Computed values

Sn₂NiF₆ [P3̄, No. 147]
functional: PBEsol+DMFT
largest lasting moment of a d shell in the paramagnet: 1.935 μB
largest instantaneous moment of a d shell: 1.952 μB

(110) CuPtSb surface [Cmce, No. 64], 9.8 Å thick film
functional: HSE
computed band gap: 0.00 eV

(010) Mg₂Nb₂O₇ surface [C2/m, No. 12], 8.7 Å thick film
functional: optPBE-vdW
electron affinity: 3.41 eV

In₂GaP₂Sb [Imm2, No. 44], germanium at the gallium position, 1/5 substitution
functional: SG4
remark: doubtful: it includes the strain energy of another functional's geometry
substitution energy: 1.18 eV

zinc(II) oxide (ZnO) [Pnma, No. 62]
functional: HSE
volume: 12.3 Å³/atom
experiment: ZnO (P63mc): volume = 11.90 Å³/atom (293 K, diffraction)

IrRh₄Al₅ [P4/mmm, No. 123]
functional: SevenNet-l3i5 (machine-learned potential)
volume: 13.7 Å³/atom

Nb₃WMo₄ [P4/mmm, No. 123], tantalum at the molybdenum position (8-fold site), dopant: Ta, 6.25%
functional: r2SCAN+SOC
density of states within about 0.4 eV of the Fermi level: 0.583 states/eV per atom

Ca₆Mg₂N [Fm3̄m, No. 225], neutral native calcium interstitial, 36-atom supercell, elemental reference states
functional: rMS-RPBEl
remark: doubtful: it includes the strain energy of another functional's geometry
formation energy: 3.04 eV